Within HSE06, c-Si is found to have a calculated energy gap of 1.21 eV. As measured, Si (Fd-3m) has a band gap of 1.1 eV (diamond cubic).

Within HSE06@PBE, barium zirconium tin oxide (Ba2ZrSnO6) in Fm-3m (at 8 GPa) is found to have a calculated energy gap of 6.56 eV. Experiment gives BaZr0.5Sn0.5O3 (alloy, Pm-3m) at ambient pressure a band gap of 4.2 eV (UV-vis diffuse reflectance at room temperature).

hexagonal La2O3 was studied in GW (G₀W₀@PBE), where its calculated energy gap equals 5.40 eV. Experiment gives it a band gap of 5.5 eV (optical edge).

TiSi2C2Sn in P3m1 (at 4 GPa) was studied in vdW-DF, where its calculated energy gap equals 0.00 eV.

Within SCAN, indium gallium phosphide (In2GaP3) in I-4m2 is found to have a calculated energy gap of 1.16 eV.

Within PBE0@PBE, gallium aluminum nitride (GaAl2N3) in Cmc21 is found to have a calculated energy gap of 5.42 eV. Experimentally, GaAl2N3 (alloy, P63mc) has a band gap of 4.87 eV (film, optical transmittance and reflectance).

Within r²SCAN+rVV10, ordered In0.75Ga0.25P0.25Sb0.75 in Pmm2 (+1.2% uniaxial strain along [001]) is found to have a calculated energy gap of 0.00 eV.

ordered Al3Si0.5Ge0.5 in P-6m2 (-1.5% uniaxial strain along [1-100]) was studied in LAK, where its calculated energy gap equals 0.00 eV.

Within PBE0, SnZrSSe3 in P3m1 (on the lattice of SnGeSSe3) is found to have a calculated energy gap of 1.53 eV.

Within PBEsol, zirconium tantalum niobium nitride (ZrTa2Nb3N6) in C2/m (at 12 GPa) is found to have a calculated energy gap of 0.00 eV.

GaI3O9 in P63 was studied in HSE03, where its calculated energy gap equals 4.22 eV. Measurements on GaI3O9 (P63) find an optical gap of 3.94 eV (at an unstated temperature, by optical measurement).

Within HSE06+D3(BJ), InBP2 in R3 is found to have a calculated energy gap of 0.00 eV.